Simulation summary

Experimentally, unstrained Ge (Fd-3m) has a volume of 22.63 Å³/atom (diffraction).
Task: estimate the Tersoff (force field) result for 4H-germanium [P6_3/mmc, No. 194] (biaxially strained by -3% in the (10-10) plane).
Answer: volume 21.6 Å³/atom

Task: estimate the SevenNet-0 (machine-learned potential) result for Co2S6Ta9 [P-62m, No. 189] (biaxially strained by -1.5% in the (0001) plane).
Answer: volume 17.9 Å³/atom

Task: estimate the PET-MAD-S 1.6 (machine-learned potential) result for HfNbO8Zr2 [P-4m2, No. 115].
Answer: volume 11.0 Å³/atom

Q: What does GGA-PBEsol give for ordered Hf0.5Ti0.5O2 [I-4m2, No. 119]?
A: The volume is 12.7 Å³/atom.

Q: What does r²SCAN give for La2LuO7Ta [Cmmm, No. 65]?
A: The volume is 14.5 Å³/atom.

As measured, Sr2BN2I (P21/m) has a volume of 23.97 Å³/atom (diffraction).
Task: estimate the PET-OMAD-S (machine-learned potential) result for Sr2BN2I [R-3m].
Answer: volume 22.7 Å³/atom

Q: What does MACE-MPA-0 (machine-learned potential) give for K2NaCl3 [P-3m1]?
A: The volume is 29.4 Å³/atom.

Task: estimate the GGA-PBEsol result for HgS2Sn [P4/mmm, No. 123].
Answer: volume 21.8 Å³/atom

Task: estimate the PET-OMAD-S+D3(BJ) (machine-learned potential) result for Mg2Cd2SeTe3 [Cm].
Answer: volume 30.8 Å³/atom

Task: estimate the PBE+D3(BJ) result for ordered W0.5Mo0.5Te2 [P2_1/m, No. 11] (biaxially strained by +1.6% in the (001) plane).
Answer: volume 24.9 Å³/atom

Task: estimate the GGA-PBE result for CrLaSn4 [Pmma, No. 51].
Answer: volume 25.4 Å³/atom

Q: What does GGA-PBE give for As4BaO12Sr [P2/m, No. 10]?
A: The volume is 13.6 Å³/atom.

In the lab, unstrained MoP (P-6m2) shows a volume of 14.35 Å³/atom (diffraction).
Q: What does DFT-LDA give for MoP [P-6m2] (-2.25% biaxial strain in the (0001) plane)?
A: The volume is 13.5 Å³/atom.

Task: estimate the DFT-LDA result for GeInMoS8Y [I-4m2, No. 119].
Answer: volume 23.2 Å³/atom

Q: What does CHGNet 0.3.0 (machine-learned potential) give for HgCd2S2Se [P3m1]?
A: The volume is 27.6 Å³/atom.

Task: estimate the PET-OMat-S (machine-learned potential) result for Hg4S2SeTe [P1, No. 1] (P1 atomic arrangement with 58% mixed pairs).
Answer: volume 30.3 Å³/atom

Task: estimate the GGA-PBE result for CGeSi2 [R3m, No. 160].
Answer: volume 15.4 Å³/atom

Task: estimate the PET-OMAD-S (machine-learned potential) result for WMoN2 [P3m1].
Answer: volume 9.9 Å³/atom

Task: estimate the GGA-PBEsol result for Cu3KMnS4 [P-43m, No. 215] (biaxially strained by -0.75% in the (001) plane).
Answer: volume 20.4 Å³/atom

Task: estimate the rigid-ion Morse (force field) result for Ba2ZrTiO6 [P4/mmm] (started as P4/mmm).
Answer: volume 13.8 Å³/atom

Q: What does PET-OMat-S+D3(BJ) (machine-learned potential) give for ordered Mg0.75Zn0.25Te [P-43m, No. 215] (biaxially strained by -1% in the (111) plane)?
A: The volume is 31.5 Å³/atom.

Task: estimate the rev-vdW-DF2 result for B2NP [R3m, No. 160] (under uniaxial strain of +0.8% in the [0001] direction).
Answer: volume 8.9 Å³/atom

Task: estimate the PET-OMAD-S (machine-learned potential) result for TaVS5 [I4mm].
Answer: volume 30.8 Å³/atom

Experimentally, Al (Fm-3m) has a volume of 16.41 Å³/atom (diffraction).
Q: What does GGA-PBEsol give for dhcp aluminum?
A: The volume is 16.3 Å³/atom.

Experiment gives Sb2Se3 (Pnma) a volume of 26.92 Å³/atom (diffraction).
Task: estimate the rev-vdW-DF2 result for rhombohedral antimony selenide [R-3m, No. 166].
Answer: volume 27.0 Å³/atom

In the lab, PbZrO3 (Pbam) shows a volume of 14.27 Å³/atom (100 K, diffraction).
Q: What does GGA-PBEsol give for lead zirconate (PbZrO3) [P4mm, No. 99]?
A: The volume is 14.4 Å³/atom.

Task: estimate the GFN1-xTB (tight binding) result for C5GeSi6 [P3m1, No. 156] (under an applied pressure of 4.5 GPa).
Answer: volume 12.8 Å³/atom

Task: estimate the GGA-PBEsol result for ordered Mg0.75Zn0.25O [P4/mmm, No. 123].
Answer: volume 9.5 Å³/atom

Task: estimate the GGA-PBE result for AgAl5Co [Cm, No. 8].
Answer: volume 15.3 Å³/atom

Task: estimate the GGA-PBE result for Hf3Sc [P6_3/mmc, No. 194] (under uniaxial strain of +0.8% in the [0001] direction).
Answer: volume 22.7 Å³/atom

Q: What does DFT-LDA give for In2AlAs3 [I-4m2]?
A: The volume is 25.7 Å³/atom.

Task: estimate the PET-OMat-S+D3(BJ) (machine-learned potential) result for O6Sr2TiZr [Fm-3m, No. 225] (biaxially strained by -1% in the (111) plane).
Answer: volume 12.9 Å³/atom